We ran r²SCAN on tetragonal LaPt2Ge2 (I4/mmm) and found that its volume per atom is 20 Å3/atom.
We ran GGA-PBEsol on orthorhombic NaBiSn2O6 (Imm2) and found that its volume per atom is 13 Å3/atom.
When trigonal SiGe (P3m1) (+3% (0001) biaxial strain) is calculated with Tersoff (force field), the volume per atom is 22 Å3/atom.
When ZrZnCuIn (F-43m) is calculated with r²SCAN, the volume per atom is 17 Å3/atom.
When trigonal Y3AuZn2 (P-3m1) is calculated with GGA-PBEsol, the volume per atom is 22 Å3/atom.
We ran LDA on monoclinic CaSe2 (C2/c) and found that its volume per atom is 24 Å3/atom.
When ZrTiSe3S3 (Pm) is calculated with r2SCAN+D3(BJ), the volume per atom is 21 Å3/atom.
When KZn2AlO4 (I-42m) is calculated with r²SCAN, the volume per atom is 12 Å3/atom.
We ran PET-MAD-S 1.6 (machine-learned potential) on rhombohedral Na2LiAg3C6 (R32) and found that its volume per atom is 20 Å3/atom.
When LaHfNbO6 (P-31c) is calculated with GGA-PBEsol, the volume per atom is 14 Å3/atom.
We ran GGA-PBEsol on orthorhombic Ti4N (Cmmm) and found that its volume per atom is 14 Å3/atom.
We ran GGA-PBEsol on CsPbBr3 (I4/mcm) and found that its volume per atom is 39 Å3/atom. In experiments on CsPbBr3 (Pnma), the volume is 39.83 Å³/atom (diffraction).
We ran GGA-PBEsol on orthorhombic Ga4AlP2N2Sb (Imm2) and found that its volume per atom is 17 Å3/atom.
We ran GGA-PBEsol on monoclinic LuSbO4 (P2_1/c) and found that its volume per atom is 13 Å3/atom.
When Cu2Sb-type MnAlGe (P4/nmm) (pressurized to 10 GPa) is calculated with r2SCAN+rVV10, the volume per atom is 14 Å3/atom. In experiments on MnAlGe (P4/nmm) at ambient pressure, the volume is 15.15 Å³/atom (diffraction).
When Sn2SiGe2 (R3m) is calculated with GGA-PBEsol, the volume per atom is 27 Å3/atom.